{"formula": "Bi2SeS2", "sg": "Pnma", "xc": "r2SCAN+rVV10", "K0 [GPa]": 36}
{"formula": "MgO2", "sg": "Pa-3", "xc": "DFT (r2SCAN)", "K0 [GPa]": 143}
{"formula": "V4Pd5", "sg": "I4/mmm", "xc": "DFT (r2SCAN)", "K0 [GPa]": 165}
{"formula": "Mg3In2Se6", "sg": "C2/m", "xc": "DFT (r2SCAN)", "K0 [GPa]": 50}
{"formula": "Ag2MgGeS4", "sg": "I-4", "xc": "r2SCAN+rVV10", "K0 [GPa]": 64}
{"formula": "ordered CuGaSe1.5S0.5", "sg": "C2", "xc": "r2SCAN+rVV10", "K0 [GPa]": 77}
{"formula": "CuMgInTe3", "sg": "C2221", "xc": "DFT (r2SCAN)", "K0 [GPa]": 45}
{"formula": "strontium tetraborate", "sg": "Pmn21", "xc": "DFT (r2SCAN)", "K0 [GPa]": 160}
{"formula": "CuGaGeTe4", "sg": "I-4", "xc": "DFT (r2SCAN)", "K0 [GPa]": 36}
{"formula": "Cu7Zn9", "sg": "Pm-3m", "xc": "DFT-LDA", "K0 [GPa]": 150}
{"formula": "niobium triselenide", "sg": "P21/m", "xc": "r2SCAN+rVV10", "K0 [GPa]": 45}
{"formula": "ZrVC2", "sg": "R-3m", "xc": "DFT (r2SCAN)", "K0 [GPa]": 265}
{"formula": "MnP-type PdSn", "xc": "DFT (r2SCAN)", "K0 [GPa]": 108}
{"formula": "Ag2CdSnTe4", "sg": "I-4", "xc": "DFT (r2SCAN)", "K0 [GPa]": 41}
{"formula": "Tm4HgS2", "sg": "Cmcm", "xc": "DFT (r2SCAN)", "K0 [GPa]": 87}
{"formula": "CaTi2O5", "sg": "Pmmn", "xc": "r2SCAN+rVV10", "K0 [GPa]": 71}
{"formula": "Sc8RuAg2", "sg": "C2/m", "xc": "DFT (r2SCAN)", "K0 [GPa]": 78}
{"formula": "hexagonal La2O3", "sg": "P-3m1", "xc": "DFT (r2SCAN)", "K0 [GPa]": 122, "experiment": "bulk modulus = 113 GPa (powder, high-pressure equation of state)"}
{"formula": "BaGa12O19", "sg": "P63/mmc", "xc": "r2SCAN+rVV10", "K0 [GPa]": 200}
{"formula": "Mo3Zn3N", "sg": "Fd-3m", "xc": "DFT (r2SCAN)", "K0 [GPa]": 233}
{"formula": "Nd4SbTe3", "sg": "I4/mmm", "xc": "DFT (r2SCAN)", "K0 [GPa]": 61}
{"formula": "SiAsS", "sg": "P-1", "xc": "r2SCAN+rVV10", "K0 [GPa]": 24}
{"formula": "CeNi(BO3)2", "sg": "R-3", "xc": "r2SCAN+U", "K0 [GPa]": 151}
{"formula": "Na2CdSiO4", "sg": "I-42m", "xc": "DFT (r2SCAN)", "K0 [GPa]": 86}
{"formula": "Er5Rh2O12", "sg": "C2/m", "xc": "DFT (r2SCAN)", "K0 [GPa]": 175}
{"formula": "CaSi2O5", "sg": "Pbam", "xc": "DFT (r2SCAN)", "K0 [GPa]": 207, "experiment": "CaSi2O5 (titanite structure, A2/a, C2/c): bulk modulus = 178.2 GPa (isothermal, high-pressure phase, K' fixed at 4, high-pressure X-ray diffraction)"}
{"formula": "YMgZn4", "sg": "P6/mmm", "xc": "DFT (r2SCAN)", "K0 [GPa]": 73}
{"formula": "Li2PdIn", "sg": "F-43m", "xc": "DFT (PBEsol)", "K0 [GPa]": 68}
{"formula": "ordered Ba0.8Sr0.2O", "sg": "I4/m", "xc": "DFT (r2SCAN)", "K0 [GPa]": 78}
{"formula": "Fe5Al2Si", "sg": "I4/mmm", "xc": "DFT (r2SCAN)", "K0 [GPa]": 140}
{"formula": "ordered RuSe0.5S1.5", "sg": "R-3", "xc": "r2SCAN+rVV10", "K0 [GPa]": 178}
{"formula": "cubic calcium fluoride", "xc": "DFT (r2SCAN)", "K0 [GPa]": 90, "experiment": "bulk modulus = 88 GPa (cubic, polycrystal, 293 K)"}